Simulation summary

compound	space group	case	method	result	experiment
Mn3Pt7	C2/m	-	r²SCAN	lattice constant a 14.21 Å; lattice constant b 3.928 Å; lattice constant c 5.509 Å; density 16.91 g/cm³; mean distance to the nearest neighbour 2.729 Å; β of the conventional cell 102.2 °	-
ordered Sr0.5Ca0.5PdAl2Si	C2	+2.4% biaxial strain in the (100) plane	r²SCAN	lattice constant a 5.786 Å; lattice constant b 11.26 Å; lattice constant c 6.017 Å; density 4.280 g/cm³; mean distance to the nearest neighbour 2.659 Å; shortest distance from Ca to its first shell of neighbours 3.127 Å	-
Mn4FePtNi4	P4mm	-0.8% biaxial strain in the (001) plane	PBEsol	lattice constant a 2.870 Å; lattice constant c 14.62 Å; density 9.728 g/cm³; mean distance to the nearest neighbour 2.476 Å; shortest distance from Pt to its first shell of neighbours 2.559 Å; longest distance from Pt to its first shell of neighbours 3.065 Å	-
In2Al5P6As	R3m	-	HSE06	lattice constant a 3.974 Å; lattice constant c 68.20 Å; density 3.340 g/cm³; mean distance to the nearest neighbour 2.391 Å; shortest distance from As to its first shell of neighbours 2.441 Å; longest distance from As to its first shell of neighbours 2.626 Å	-
Zr3SiO8	I-42m	-	HSE06	lattice constant a 4.952 Å; lattice constant c 10.42 Å; density 5.588 g/cm³; mean distance to the nearest neighbour 1.882 Å	-
CH3N3O2S	P-1	at 1.5 GPa	r²SCAN+D3(BJ)	lattice constant a 5.476 Å; lattice constant b 5.729 Å; lattice constant c 7.277 Å; density 1.973 g/cm³; mean distance to the nearest neighbour 1.213 Å; shortest distance from O to its first shell of neighbours 1.433 Å	CH3N3O2S (P-1): a = 5.624, b = 5.95, c = 7.633 Å (single crystal, 120 K, single-crystal X-ray diffraction, on the paper's own axes)
2H β-GaSe	-	-1% uniaxial strain along [0001]	HSE06+D3	lattice constant a 3.762 Å; lattice constant c 16.22 Å; density 4.967 g/cm³; mean distance to the nearest neighbour 2.452 Å; shortest distance from Ga to its first shell of neighbours 2.446 Å; longest distance from Ga to its first shell of neighbours 2.457 Å	unstrained GaSe (hexagonal, P63/mmc): density = 5.03 g/cm³; unstrained GaSe (β, P63/mmc): a = 3.759, c = 16.04 Å
Li2SnF6	P321	-	r²SCAN	lattice constant a 8.711 Å; lattice constant c 4.635 Å; density 4.032 g/cm³; mean distance to the nearest neighbour 1.961 Å; shortest distance from Sn to its first shell of neighbours 1.971 Å; longest distance from Sn to its first shell of neighbours 1.975 Å	-
Mn2Co3Si	Cmmm	-	PBEsol	lattice constant a 3.947 Å; lattice constant b 11.91 Å; lattice constant c 5.563 Å; density 7.995 g/cm³; mean distance to the nearest neighbour 2.389 Å; shortest distance from Mn to its first shell of neighbours 2.408 Å	-
TaNbNi2Si2	Pmn21	-	r²SCAN	lattice constant a 3.669 Å; lattice constant b 6.196 Å; lattice constant c 7.030 Å; density 9.298 g/cm³; mean distance to the nearest neighbour 2.396 Å; shortest distance from Si to its first shell of neighbours 2.278 Å	-
GaAl3N2Sb2	Pm	-	rev-vdW-DF2	lattice constant a 5.293 Å; lattice constant b 3.110 Å; lattice constant c 8.984 Å; density 4.741 g/cm³; mean distance to the nearest neighbour 2.117 Å; β of the conventional cell 90.45 °	-
CuAgB2Se4	I-4	-	HSE06	lattice constant a 5.541 Å; lattice constant c 9.414 Å; density 5.848 g/cm³; mean distance to the nearest neighbour 2.190 Å; shortest distance from Cu to its first shell of neighbours 2.478 Å; longest distance from Cu to its first shell of neighbours 2.478 Å	-
Pb3HgTe4	P4/mmm	at 8 GPa	r²SCAN	lattice constant a 4.343 Å; lattice constant c 12.32 Å; density 9.518 g/cm³; mean distance to the nearest neighbour 3.045 Å; shortest distance from Hg to its first shell of neighbours 3.024 Å; longest distance from Hg to its first shell of neighbours 3.071 Å	-
ordered InGaSn0.5Ge0.5Se3	Amm2	+1.5% biaxial strain in the (001) plane	r²SCAN	lattice constant a 5.779 Å; lattice constant b 5.772 Å; lattice constant c 17.34 Å; density 5.939 g/cm³; mean distance to the nearest neighbour 2.789 Å; shortest distance from In to its first shell of neighbours 2.878 Å	-
Ba2CuO3	Immm	-	r²SCAN	lattice constant a 3.798 Å; lattice constant b 4.116 Å; lattice constant c 13.07 Å; density 6.279 g/cm³; mean distance to the nearest neighbour 2.199 Å; shortest distance from Cu to its first shell of neighbours 1.922 Å	-
CaF2-type FeSi2	-	-	r²SCAN	lattice constant a 5.344 Å; density 4.876 g/cm³; mean distance to the nearest neighbour 2.314 Å; shortest distance from Fe to its first shell of neighbours 2.314 Å; longest distance from Fe to its first shell of neighbours 2.314 Å	a = 5.43 Å (γ, cubic CaF2 type, metastable phase); FeSi2 (β, orthorhombic, Cmce): density = 4.93 g/cm³ (X-ray)
Mn2Sn	P-62m	no spin	PBEsol	lattice constant a 7.174 Å; lattice constant c 2.776 Å; density 9.201 g/cm³; mean distance to the nearest neighbour 2.534 Å	-
CoNiSi4	Pmmn	-	r²SCAN	lattice constant a 3.763 Å; lattice constant b 5.344 Å; lattice constant c 7.536 Å; density 5.039 g/cm³; mean distance to the nearest neighbour 2.290 Å; shortest distance from Co to its first shell of neighbours 2.276 Å	-
C8H10N2O3	Cc	at 8 GPa	r²SCAN+D3(BJ)	lattice constant a 13.02 Å; lattice constant b 7.699 Å; lattice constant c 6.992 Å; density 1.875 g/cm³; mean distance to the nearest neighbour 1.130 Å; shortest distance from N to its first shell of neighbours 1.025 Å	C8H10N2O3 (Cc): a = 14.15, b = 9.285, c = 8.108 Å (single crystal, 223 K, single-crystal X-ray diffraction, on the paper's own axes)
ordered ScHf2.5Zr0.5N4	I4/mmm	-1% biaxial strain in the (110) plane	r²SCAN	lattice constant a 6.369 Å; lattice constant c 8.941 Å; density 10.86 g/cm³; mean distance to the nearest neighbour 2.226 Å; shortest distance from Sc to its first shell of neighbours 2.235 Å; longest distance from Sc to its first shell of neighbours 2.268 Å	-
Cr2Mn	C2/m	+3% biaxial strain in the (010) plane	r²SCAN	lattice constant a 9.100 Å; lattice constant b 2.748 Å; lattice constant c 5.785 Å; density 7.699 g/cm³; mean distance to the nearest neighbour 2.441 Å; shortest distance from Cr to its first shell of neighbours 2.439 Å	-
Ti3C2As	P63/mmc	-	r²SCAN	lattice constant a 3.159 Å; lattice constant c 16.91 Å; density 5.509 g/cm³; mean distance to the nearest neighbour 2.219 Å; shortest distance from Ti to its first shell of neighbours 2.118 Å; longest distance from Ti to its first shell of neighbours 2.222 Å	-
TiCr5In2	P-4m2	-	r²SCAN	lattice constant a 4.947 Å; lattice constant c 4.674 Å; mean distance from the In site to its 12 nearest neighbours 2.721 Å	-
ordered Zr0.5Ti0.5PdSi	R3m	+1.6% biaxial strain in the (11-20) plane	HSE06	lattice constant a 4.234 Å; lattice constant c 20.96 Å; density 6.342 g/cm³; mean distance to the nearest neighbour 2.540 Å; shortest distance from Si to its first shell of neighbours 2.509 Å; longest distance from Si to its first shell of neighbours 3.020 Å	-
SeO3	Cmcm	at 2 GPa	HSE06+D3	lattice constant a 5.576 Å; lattice constant b 9.629 Å; lattice constant c 5.172 Å; density 3.037 g/cm³; mean distance to the nearest neighbour 1.587 Å; shortest distance from Se to its first shell of neighbours 1.578 Å	SeO3 (P-421c) at ambient pressure: density = 3.44 g/cm³
PF3	Ama2	+0.75% biaxial strain in the (100) plane	HSE06+D3	lattice constant a 7.985 Å; lattice constant b 8.197 Å; lattice constant c 4.506 Å; density 1.981 g/cm³; mean distance to the nearest neighbour 1.576 Å; shortest distance from P to its first shell of neighbours 1.575 Å	-
Hf2S	P6_3/mmc	-	r²SCAN	lattice constant a 3.382 Å; lattice constant c 11.74 Å; density 11.11 g/cm³; mean distance to the nearest neighbour 2.627 Å	a = 3.377, c = 11.851 Å (powder, X-ray diffraction), density = 11 g/cm³ (x-ray)
Al3NbMo4	P4/mmm	-	r²SCAN	lattice constant a 4.678 Å; lattice constant c 5.755 Å; density 7.353 g/cm³; mean distance to the nearest neighbour 2.637 Å; shortest distance from Al to its first shell of neighbours 2.657 Å; longest distance from Al to its first shell of neighbours 2.878 Å	-
RhGa	P2_13	-	r²SCAN	lattice constant a 4.825 Å; density 10.21 g/cm³; mean distance to the nearest neighbour 2.519 Å; shortest distance from Ga to its first shell of neighbours 2.519 Å; longest distance from Ga to its first shell of neighbours 2.988 Å	-
Ti2NbCo6Ni3	R3m	-	r²SCAN	lattice constant a 5.075 Å; lattice constant c 18.44 Å; density 8.701 g/cm³; mean distance to the nearest neighbour 2.443 Å; shortest distance from Ti to its first shell of neighbours 2.477 Å; longest distance from Ti to its first shell of neighbours 2.605 Å	-
NiZn3Mn8O16	P-4m2	-	PBE+U	lattice constant a 6.185 Å; lattice constant c 8.164 Å	-
MgIr2Ga2	P4/mbm	-	r²SCAN	lattice constant a 7.236 Å; lattice constant c 2.881 Å; density 12.07 g/cm³; mean distance to the nearest neighbour 2.584 Å	-